| crystal | symmetry | case | measured | method | computed min. direct gap [eV] |
|---|---|---|---|---|---|
| lithium hydrosulfide | No. 40 | - | - | GW (G₀W₀@PBE) | 5.772 |
| YLuO<sub>3</sub> | No. 164 | - | - | GGA-PBEsol | 4.363 |
| gallium phosphide | - | two-dimensional (2D) nanosheet | - | GGA-PBE | 2.000 |
| WMoS2Se2 | Pm | +3% uniaxial strain along [100] | WMoS2Se2 (alloy, P63/mmc): optical gap 1.74 eV (nanostructure, UV-Vis absorbance) | PBE+D3(BJ) | 1.472 |
| 1T-tin diselenide | No. 164 | -1.5% (0001) biaxial strain, out-of-plane dimension fixed | unstrained SnSe2 (CdI2 type, P-3m1): smallest direct gap 1.97 eV (single crystal, 77 K, allowed direct transitions, optical absorption edge) | HSE06@PBE | 1.757 |
| yttrium fluoride | No. 62 | - | - | mBJ | 9.029 |
| CsLiSO | P3m1 | - | - | PBE+D3 | 0.779 |
| Na<sub>2</sub>In<sub>2</sub>GeS<sub>6</sub> | No. 9 | +1.5% [100] uniaxial strain | unstrained Na2In2GeS6 (Cc): band gap 3.17 eV (powder, 298 K, UV-vis diffuse reflectance) | HSE06@PBE | 3.208 |
| InAlO<sub>3</sub> | No. 155 | - | - | GGA-PBE | 2.591 |
| YAl<sub>5</sub>N<sub>6</sub> | No. 156 | - | - | LDA | 2.529 |
| KBiHf<sub>2</sub>O<sub>6</sub> | No. 25 | +3% axial strain along [010] at fixed cross-section | - | PW91 | 3.243 |
| cubic barium zirconate | No. 221 | +1.5% (001) biaxial strain, out-of-plane dimension fixed | unstrained BaZrO3 (cubic perovskite, Pm-3m): smallest direct gap 5.3 eV (Γ-Γ) | GW (G₀W₀@PBEsol) | 4.910 |
| w-boron nitride | No. 186 | - | BN (hexagonal (h-BN), P63/mmc): smallest direct gap 6.45 eV (film, doped, 300 K, photocurrent excitation spectroscopy) | HSE06@PBE | 9.992 |
| HfZrSSe3 | P3m1 | +1.5% biaxial strain in the (0001) plane | - | HSE | 1.683 |
| LiAgTa<sub>2</sub>O<sub>6</sub> | No. 146 | (0001) plane strained biaxially by -2% | - | GGA-PBE | 2.321 |
| Ba3ZrTi2O9 | P4/mmm | +1.5% shear strain between [110] and [001] | - | HSE | 3.318 |
| ordered InP<sub>0.5</sub>As<sub>0.5</sub> | No. 115 | - | - | r²SCAN | 0.529 |
| Na3H6TaO7 | R3 | +0.8% biaxial strain in the (0001) plane | - | GGA-PBEsol | 4.421 |
| hafnium germanate | No. 65 | (001) plane strained biaxially by -1.5% | - | HSE06@PBE | 3.623 |
| HfGeSi2O8 | Immm | - | - | GW (G₀W₀@PBE) | 4.742 |
| 19H-silicon carbide | No. 156 | - | SiC (cubic, F-43m): smallest direct gap 6.0 eV (300 K) | r²SCAN | 3.545 |
| SrAl<sub>2</sub>HfO<sub>6</sub> | No. 155 | - | - | HSE06@PBE | 5.506 |
| ordered In<sub>0.5</sub>Al<sub>0.5</sub>P | No. 156 | (11-20) plane strained biaxially by -1% | In0.5Al0.5P (zincblende random alloy, F-43m): smallest direct gap 2.6 eV (film, low-temperature optical absorption) | GW (G₀W₀@PBE) | 2.335 |
| rhombohedral cadmium metastannate | - | under 3 GPa pressure | CdSnO3 (ilmenite, R-3) at ambient pressure: band gap 3.07 eV | GGA-PBE | 1.173 |